We ran PBEsol on CaRh2S6 (P-31m) and found that its volume per atom is 19 Å^3/atom.
We ran AM05 on LaVSe4 (I41/a) and found that its volume per atom is 27 Å^3/atom.
When PtO (P42/m) is calculated with PBEsol, the volume per atom is 12 Å^3/atom. In experiments on PtO (P42/mmc), the volume is 12.34 Å³/atom (diffraction).
When ZrNiPdSi2 (I-4m2) is calculated with HSE06, the volume per atom is 15 Å^3/atom.
We ran r2SCAN on Sr4Ti3O10 (I4/mmm) (at 6 GPa) and found that its volume per atom is 12 Å^3/atom.
We ran rVV10 on C2F3N (P21/c) (pressurized to 1.5 GPa) and found that its volume per atom is 13 Å^3/atom.
When Cu2Ag7 (P-31m) is calculated with EAM (force field), the volume per atom is 16 Å^3/atom.
We ran PBEsol on Sc4Bi3Se (Pm-3m) (Immm order with 50% unlike pairs) and found that its volume per atom is 25 Å^3/atom.